DFT results

[DFT-PBEsol] MgAg2La, (110) film, about 10 Å thick (on the ordered crystal's own axes): lattice constant a = 5.046 Å, lattice constant b = 7.136 Å, mean distance to the nearest neighbour = 2.901 Å, height between the outermost atoms = 8.140 Å
[DFT-PBE] C₂MoSi (space group P6₃mc), tantalum on the molybdenum site, 25% Ta: lattice constant a = 3.137 Å, lattice constant c = 11.17 Å, mean distance from the doped site to its 4 nearest neighbours = 2.076 Å, change in volume per atom = 1.442 %
[PBE+D3(BJ)] 3R-NbS2 (space group R3m): lattice constant a = 3.299 Å, lattice constant c = 17.63 Å, density = 4.709 g/cm³, mean distance to the nearest neighbour = 2.463 Å, mean spacing of the layers = 5.876 Å; vs observed: a = 3.329, c = 17.91 Å (3-layer polytype), density = 4.54 g/cm³
[DFT-PBEsol] InGa2As3 (space group P21), Ge substituting for Ga (site 1 of 2), 1 in 8: lattice constant a = 4.140 Å, lattice constant b = 6.727 Å, lattice constant c = 10.89 Å, mean distance from the doped site to its 4 nearest neighbours = 2.512 Å, change in volume per atom = 0.682 %
[DFT-PBEsol] HfN₃Zr₂ (space group C2/m), oxygen on the nitrogen site (site 1 of 2), 5.56% O: lattice constant a = 5.552 Å, lattice constant b = 9.617 Å, lattice constant c = 5.568 Å, mean distance from the doped site to its 6 nearest neighbours = 2.347 Å, change in volume per atom = 0.113 %
[DFT-PBEsol] Al₅Ni₃ (space group C2/m): lattice constant a = 9.319 Å, lattice constant b = 5.416 Å, lattice constant c = 4.399 Å, β of the conventional cell = 111.4 °
[DFT-PBEsol] ILiO₃ (space group P6₃): lattice constant a = 5.404 Å, lattice constant c = 5.061 Å; vs observed: a = 5.481, c = 5.171 Å (α, single crystal)
[DFT-PBEsol] CdPbTe₂ (space group R3̄m): lattice constant a = 4.404 Å, lattice constant c = 21.46 Å, density = 7.945 g/cm³, mean distance to the nearest neighbour = 3.066 Å, shortest distance between two atoms = 3.020 Å
[DFT-PBEsol] Al₅N₆Y (space group P3m1), lead on the aluminum site (site 2 of 5), 1 in 15: lattice constant a = 3.246 Å, lattice constant c = 15.65 Å, mean distance from the doped site to its 4 nearest neighbours = 2.305 Å, change in volume per atom = 3.285 %
[DFT-PBEsol] Ag₂AuSn (space group P3m1), cadmium on the silver site (next to 9 Ag and 3 Sn), 12.5% Cd: lattice constant a = 3.062 Å, lattice constant c = 9.430 Å, mean distance from the doped site to its 12 nearest neighbours = 3.046 Å, change in volume per atom = 1.740 %
[DFT-r2SCAN] Cs2PdC2 (space group P-3m1), B substituting for C, 1 in 12: lattice constant a = 5.704 Å, lattice constant c = 5.305 Å, mean distance from the doped site to its nearest neighbour = 1.408 Å, change in volume per atom = 1.438 %
[DFT-PBEsol] TiSiO4 (space group P2): lattice constant a = 5.824 Å, lattice constant b = 5.333 Å, lattice constant c = 9.238 Å, density = 2.430 g/cm³, mean distance to the nearest neighbour = 1.676 Å, β of the conventional cell = 90.08 °
[DFT-PBEsol] GaInO₃ (space group R3c): lattice constant a = 5.257 Å, lattice constant c = 13.79 Å
[DFT-PBEsol] ordered ZnSe₀.₄Te₀.₆ (space group R3m): lattice constant a = 4.175 Å, lattice constant c = 50.99 Å, density = 5.617 g/cm³, mean distance to the nearest neighbour = 2.522 Å, shortest distance between two atoms = 2.434 Å
[DFT-r2SCAN] AgBaBi (space group P6₃/mmc), rubidium on the barium site, 1 in 8: lattice constant a = 4.953 Å, lattice constant c = 9.553 Å, mean distance from the doped site to its 12 nearest neighbours = 3.751 Å, change in volume per atom = 0.876 %
[DFT-PBEsol] Ba₂O₉SrTi₃ (space group P4mm): lattice constant a = 3.945 Å, lattice constant c = 12.03 Å